First-principles data

PbZn4Se5 in I4/mmm, at 1.5 GPa by DFT-PBE => volume 21.3 Å3/atom
Ag$_2$Cr$_9$O$_{19}$ in C2/m by PBE+U => volume 11.6 Å3/atom
antiperovskite La$_3$AlC, +3% isotropic strain within the (001) plane by PBE+D3(BJ) => volume 28.8 Å3/atom
CaMgFeH$_6$ in F$\bar{4}$3m, +0.75% isotropic strain within the (110) plane by SevenNet-0 (machine-learned potential) => volume 8.6 Å3/atom
w-BAs by GFN1-xTB (tight binding) => volume 13.1 Å3/atom [lab value: BAs (F-43m): volume = 13.63 Å³/atom (diffraction)]
YVO$_3$ in Pnma, relaxed from Pnma by PET-OMat-S (machine-learned potential) => volume 11.7 Å3/atom [lab value: volume = 11.14 Å³/atom (diffraction)]
TmFe2Co2C in Cmm2, No. 35 by DFT-PBE => volume 12.1 Å3/atom
SiGe in I-4m2, -2.4% biaxial strain in the (001) plane by PET-OMAD-S (machine-learned potential) => volume 20.7 Å3/atom